Calculated properties

1. ZrZn2F8 (C2/m), (001) surface plane, t_film = 4.3 Å: PBEsol ionization energy 8.38 eV
2. Co6TiSi6 (P6/mmm), (10-11) surface plane, t_film = 7.3 Å: r2SCAN (remark: doubtful) E_vac − EF 4.88 eV
3. Ir4NbMg3 (P4/mmm), substitutional Sn impurity at the Mg site (site 3 of 3), on 1 of 12 sublattice sites: SevenNet-0 (machine-learned potential) substitution energy 0.38 eV
4. RuSc6Te2 (P31m), substitutional Mo impurity at the Sc site (11-fold site), on 1 of 18 sublattice sites: r2SCAN substitution energy 2.14 eV
5. KRhO2 (R-3m): HSE06 cell length a 3.173 Å, lattice constant c 17.24 Å
6. Zn2PdBa (R3m): HSE06 theoretical bandgap 0.00 eV
7. La5CS4 (I4/m): HSE06 near-Fermi-level density of states (DOS, window half-width ≈ 0.2 eV) 0.359 states/eV per atom
8. AlCoMn2 (F-43m), substitutional Sn impurity at the Co site, on 1 of 8 sublattice sites: r2SCAN (remark: doubtful: the run may have ended in a false, metastable or unconverged electronic or spin state) substitution energy 1.57 eV
9. Ba2GaSnAs (P21/m), (010) surface, 6.9 Å film: HSE06 conduction band minimum below the vacuum level 3.32 eV
10. Ge2Sb4S3Te5 (Cm), neutral Te vacancy (site 4 of 5), 42-atom cell: HSE06 theoretical gap between the highest occupied and lowest unoccupied levels 0.082 eV
11. cubic perovskite TiSrO3: LDA theoretical maximum bandgap in the neighbourhood of the Fermi energy 1.849 eV, theoretical gap between the highest occupied and lowest unoccupied levels 1.849 eV; vs measured: band gap = 3.25 eV (perovskite, ellipsometry)
12. Sc2YLaO6 (Pmn21), neutral antisite Sc on the Y sublattice, 40-atom supercell, referenced to the pure elements: r2SCAN defect formation enthalpy ΔHf 0.85 eV
13. In6NPSb4 (Pmm2), neutral In monovacancy (next to 2 P and 2 Sb), 24-atom supercell, referenced to the pure elements: r2SCAN+SOC (remark: doubtful: it includes the strain energy of another functional's geometry) defect formation enthalpy ΔHf 3.20 eV
14. H6AlO4Br (C2/c), substitutional S impurity at the Br site, on 1 of 4 sublattice sites: DD-r2SCANH (remark: doubtful) theoretical maximum bandgap in the neighbourhood of the Fermi energy 4.875 eV
15. SnGa2Au2 (P63/mmc), (0001) surface plane, t_film = 19.1 Å: r2SCAN+SOC (remark: doubtful) near-Fermi-level density of states (DOS, window half-width ≈ 0.2 eV) 0.329 states/eV per atom
16. PtGe2 (Pnnm): PBEsol volume per atom 17.4 Å³ per atom; vs measured: volume = 17.39 Å³/atom (diffraction)
17. RbK3In4Sb4H4 (R3m): HSE06 enthalpy of mixing ΔH_mix from the R3m end members KInSbH and RbInSbH 0.336 meV atom⁻¹
18. Zr2Se3Te, neutral Se monovacancy (site 1 of 3) in a sheet, 36-atom supercell, referenced to the pure elements: PBEsol defect formation enthalpy ΔHf 2.69 eV
19. WRaF6 (R-3m), (11-20) surface plane, t_film = 11.4 Å: PBEsol E_vac − EF 3.51 eV
20. NiCo2Rb2S4 (Fmmm), substitutional Pd impurity at the Ni site, on 1 of 4 sublattice sites: PBEsol total spin magnetic moment of the cell 8 μ_B, largest local magnetic moment (spin contribution) 0.908 μ_B
21. RbK2SnSb3 (Cm), (010) surface, 4.3 Å film: HISS+SOC theoretical bandgap 0.59 eV
22. AgAuK2O4 (Amm2), (010) surface plane, t_film = 8.6 Å: HSEsol theoretical minimum direct band gap 2.379 eV
23. Zn3HgTe4 (Cm), (010) surface plane, t_film = 6.5 Å: PBEsol+D3(BJ) conduction band minimum below the vacuum level 3.56 eV
24. CuAuPt4 (P4/mmm), (110) surface plane, t_film = 5.9 Å: vdW-DF3-opt2 (remark: doubtful: it includes the strain energy of another functional's geometry) γ_surf 2.05 J/m2
25. Sn2Rh (I4/mcm), (101) surface plane, t_film = 4.2 Å: r2SCAN+SOC near-Fermi-level density of states (DOS, window half-width ≈ 0.2 eV) 0.623 states/eV per atom
26. ZnAg2GeSe3Te (Amm2): PBEsol formation energy from the elements -0.19 eV atom⁻¹
27. Sn3Pt7 (C2/m), (100) surface plane, t_film = 22.8 Å: HSE06 (remark: doubtful: it includes the strain energy of another functional's geometry) γ_surf 1.08 J/m2
28. HgGeS (P3m1), (11-20) surface plane, t_film = 5.3 Å: LDA ionization energy 5.58 eV
29. Pb4Se3Te (P4/mmm), (110) surface, 9.3 Å film: PBEsol γ_surf 0.27 J/m2
30. AlCr (Imma): PBEsol formation energy from the elements -0.08 eV atom⁻¹
31. SnIr2LaGe (P4/nmm): PBEsol near-Fermi-level density of states (DOS, window half-width ≈ 0.4 eV) 0.587 states/eV per atom
32. Cd3Hg2S3Se2 (C2), (100) surface, 18.8 Å film: HSE06 theoretical minimum direct band gap 1.589 eV